First-principles data

Q: What does r2SCAN meta-GGA give for orthorhombic LaCoGe2 in Cmcm (remark: the magnetic order is undecided)?
A: The largest atomic moment is 0.97 μB, the magnetisation is 0.13 T, the size of the spin polarisation at Fermi level is 10 % and the lead of parallel spins over the best other order is 5 meV per magnetic atom.

Task: estimate the r2SCAN+rVV10 result for tetragonal MnAgAs in P4/nmm.
Answer: largest atomic moment 3.96 μB, magnetisation 0.00 T and lead of parallel spins over the best other order -386 meV per magnetic atom

Q: What does r2SCAN+rVV10 give for tetragonal TiOF in P4/mmm (remark: the magnetic order is undecided)?
A: The largest atomic moment is 0.20 μB, the magnetisation is 0.00 T, the size of the spin polarisation at Fermi level is 0.0 % and the lead of parallel spins over the best other order is -1 meV per magnetic atom.

Q: What does r2SCAN+D4 give for 2H-NbSe2 in P6_3/mmc (remark: the magnetic order is undecided)?
A: The largest atomic moment is 0.53 μB, the magnetisation is 0.15 T, the size of the spin polarisation at Fermi level is 64 % and the lead of parallel spins over the best other order is 3 meV per magnetic atom.

Task: estimate the r2SCAN meta-GGA result for cubic Sc3Sb in Pm-3m.
Answer: largest atomic moment 0.76 μB, magnetisation 0.41 T, size of the spin polarisation at Fermi level 31 % and lead of parallel spins over the best other order 45 meV per magnetic atom

Measurements on NiS (NiAs type, P63/mmc) find an ordered moment of 1.66 μB (for Ni, 4.2 K, neutron diffraction).
Task: estimate the r2SCAN meta-GGA result for millerite (NiS) in R3m.
Answer: largest atomic moment 0.57 μB, magnetisation 0.00 T, size of the spin polarisation at Fermi level 0.0 % and lead of parallel spins over the best other order -5 meV per magnetic atom

Task: estimate the r2SCAN meta-GGA result for hexagonal Ca3Lu6Cu5Si5 in P-6m2.
Answer: largest atomic moment 0.09 μB, magnetisation 0.02 T and size of the spin polarisation at Fermi level 2 %

Task: estimate the r2SCAN+rVV10 result for orthorhombic RuBr2F in Immm (remark: the magnetic order is undecided).
Answer: largest atomic moment 0.60 μB, magnetisation 0.13 T, size of the spin polarisation at Fermi level 100 % and lead of parallel spins over the best other order 1 meV per magnetic atom

In experiments on NaCrTe2 (P-3m1), the saturation moment per atom is 0.65 μB (single crystal, in a saturating field, 2 K, SQUID magnetometry).
Task: estimate the r2SCAN+rVV10 result for trigonal NaCrTe2 in P-3m1 (remark: the magnetic order is undecided).
Answer: largest atomic moment 3.19 μB, magnetisation 0.00 T and lead of parallel spins over the best other order -1 meV per magnetic atom

Task: estimate the optB86b-vdW result for rhombohedral HgPtO in R3m.
Answer: largest atomic moment 0.40 μB, magnetisation 0.00 T, size of the spin polarisation at Fermi level 0.0 % and lead of parallel spins over the best other order -13 meV per magnetic atom

Q: What does r2SCAN meta-GGA give for trigonal Y2Se in P-3m1?
A: The largest atomic moment is 0.24 μB, the magnetisation is 0.00 T, the size of the spin polarisation at Fermi level is 0.0 % and the lead of parallel spins over the best other order is -16 meV per magnetic atom.

Q: What does r2SCAN meta-GGA give for rhombohedral MgAuO2 in R-3m (remark: the magnetic order is undecided)?
A: The largest atomic moment is 0.12 μB, the magnetisation is 0.08 T, the size of the spin polarisation at Fermi level is 35 % and the lead of parallel spins over the best other order is 1 meV per magnetic atom.